Q: What does PBEsol give for Mn3N (P6322) (+0.8% biaxial strain in the (10-10) plane)?
A: The electronic DOS in a window of about ±0.2 eV centered on the Fermi energy is 1.265 states/eV per atom, the spin polarization near the Fermi level is 19.14 %, the highest spin magnetic moment among all atomic sites is 1.097 μB, the strain energy is 1.327 meV atom⁻¹ and the ⟨σ<sub>∥</sub>⟩ (tension positive) is 2.890 GPa.

Q: What does SG4 give for NbCu<sub>2</sub> (I4/mmm) (at the lattice parameters of MoCu<sub>2</sub>)?
A: The electronic DOS in a window of about ±0.2 eV centered on the Fermi energy is 0.604 states/eV per atom, the mean Fermi speed is 6.156 10⁵ m/s, the Hill shear modulus is 71.87 GPa, the VRH-averaged elastic modulus E is 194.6 GPa, the single-crystal elastic constant C11 is 345.9 GPa and the single-crystal elastic constant C12 is 148.1 GPa.

Task: estimate the HSEsol+SOC result for NbIr<sub>2</sub>Co (Ama2).
Answer: electronic DOS in a window of about ±0.2 eV centered on the Fermi energy 0.365 states/eV per atom

Task: estimate the PBEsol result for Co<sub>2</sub>Ag<sub>3</sub>Al<sub>3</sub> (P4/mmm) (under an applied pressure of 10 GPa).
Answer: electronic DOS in a window of about ±0.2 eV centered on the Fermi energy 0.453 states/eV per atom, spin polarization near the Fermi level 8.17 %, highest spin magnetic moment among all atomic sites 0.407 μB, MAE per atom (> 0 for easy axis) -0.003 meV atom⁻¹, MCA energy density (+ easy axis, − easy plane) -0.032 MJ/m³ and atomic orbital magnetic moment (most magnetic element) 0.019 μB

Task: estimate the SCAN+rVV10 result for CePtPO (P4/nmm) (under an applied pressure of 16 GPa).
Answer: electronic DOS in a window of about ±0.2 eV centered on the Fermi energy 0.694 states/eV per atom

Q: What does HSE06 give for YRu<sub>3</sub>AlSb (P-6m2) (remark: doubtful)?
A: The electronic DOS in a window of about ±0.2 eV centered on the Fermi energy is 0.459 states/eV per atom.

When Ni0.5Pt0.5 (alloy, Fm-3m) is measured, the ordered moment is 0.28 μB (for Ni, magnetic diffuse neutron scattering).
Q: What does r2SCAN+SOC give for L10 NiPt (P4/mmm)?
A: The electronic DOS in a window of about ±0.2 eV centered on the Fermi energy is 1.029 states/eV per atom, the highest spin magnetic moment among all atomic sites is 0.888 μB and the maximum on-site orbital magnetic moment (absolute value) is 0.096 μB.

Q: What does PBEsol give for KScRu2O6 (P4/mmm)?
A: The electronic DOS in a window of about ±0.2 eV centered on the Fermi energy is 0.578 states/eV per atom.

Task: estimate the PBEsol result for CaPdP (P6<sub>3</sub>/mmc) (under biaxial strain of -2% in the (10-10) plane).
Answer: electronic DOS in a window of about ±0.2 eV centered on the Fermi energy 0.634 states/eV per atom, strain energy 6.981 meV atom⁻¹ and ⟨σ<sub>∥</sub>⟩ (tension positive) -2.758 GPa

Q: What does LDA give for Au<sub>5</sub>In<sub>2</sub>Sn<sub>2</sub> (P-3m1) (remark: doubtful: it relaxed to a cell whose proportions differ from the given one's by over 8%)?
A: The electronic DOS in a window of about ±0.2 eV centered on the Fermi energy is 0.301 states/eV per atom.

Task: estimate the r2SCAN result for CdGaPTe (R3m).
Answer: electronic DOS in a window of about ±0.2 eV centered on the Fermi energy 0.042 states/eV per atom

Q: What does LDA give for Ni<sub>2</sub>AuSn (F-43m) (at the lattice parameters of Ni<sub>2</sub>CuSn)?
A: The electronic DOS in a window of about ±0.2 eV centered on the Fermi energy is 0.495 states/eV per atom, the mean Fermi speed is 6.971 10⁵ m/s and the highest spin magnetic moment among all atomic sites is 0.000 μB.

Q: What does HSE06 give for NiAs-type vanadium(II) sulfide?
A: The electronic DOS in a window of about ±0.2 eV centered on the Fermi energy is 0.553 states/eV per atom.

Q: What does MS1 give for Ba<sub>2</sub>CaTaO<sub>6</sub> (C2/m) (under biaxial strain of +1% in the (001) plane, other dimensions fixed)?
A: The electronic DOS in a window of about ±0.2 eV centered on the Fermi energy is 0.937 states/eV per atom, the strain energy is 1.940 meV atom⁻¹ and the ⟨σ<sub>∥</sub>⟩ (tension positive) is 2.273 GPa.

Q: What does LDA give for Ag<sub>2</sub>CuRu<sub>2</sub> (I4/mmm)?
A: The electronic DOS in a window of about ±0.2 eV centered on the Fermi energy is 0.730 states/eV per atom.

Task: estimate the HSE06+D3(BJ) result for 1T-palladium disulfide.
Answer: electronic DOS in a window of about ±0.2 eV centered on the Fermi energy 0.178 states/eV per atom and mean Fermi speed 3.863 10⁵ m/s

Task: estimate the PBEsol result for SrCa<sub>3</sub>Ge<sub>6</sub> (Pm).
Answer: electronic DOS in a window of about ±0.2 eV centered on the Fermi energy 0.245 states/eV per atom

Q: What does LDA give for NiAlSn (F-43m)?
A: The electronic DOS in a window of about ±0.2 eV centered on the Fermi energy is 0.325 states/eV per atom and the mean Fermi speed is 9.802 10⁵ m/s.

Task: estimate the LDA result for BaAg<sub>2</sub>SnSSe<sub>3</sub> (Cm).
Answer: electronic DOS in a window of about ±0.2 eV centered on the Fermi energy 0.030 states/eV per atom

Q: What does r2SCAN give for elemental bismuth (Bi) (I4/mmm)?
A: The electronic DOS in a window of about ±0.2 eV centered on the Fermi energy is 0.639 states/eV per atom and the mean Fermi speed is 13.84 10⁵ m/s.

Task: estimate the WC result for TiWAl<sub>6</sub> (C2/m) (+1% axial strain in the [100] direction).
Answer: electronic DOS in a window of about ±0.2 eV centered on the Fermi energy 0.238 states/eV per atom

Q: What does PBEsol give for Ru<sub>4</sub>Mo<sub>3</sub> (I4/mmm) (at the lattice parameters of W<sub>4</sub>Mo<sub>3</sub>) (remark: doubtful)?
A: The electronic DOS in a window of about ±0.2 eV centered on the Fermi energy is 1.247 states/eV per atom.

Task: estimate the PBEsol result for La<sub>4</sub>GeSi<sub>3</sub> (Pmm2) (under biaxial strain of -1.5% in the (001) plane).
Answer: electronic DOS in a window of about ±0.2 eV centered on the Fermi energy 0.865 states/eV per atom, strain energy 5.082 meV atom⁻¹ and ⟨σ<sub>∥</sub>⟩ (tension positive) -2.232 GPa

Task: estimate the rev-vdW-DF2 result for Co<sub>5</sub>Ni<sub>3</sub> (I-4m2).
Answer: electronic DOS in a window of about ±0.2 eV centered on the Fermi energy 1.023 states/eV per atom, spin polarization near the Fermi level -69.23 % and highest spin magnetic moment among all atomic sites 1.647 μB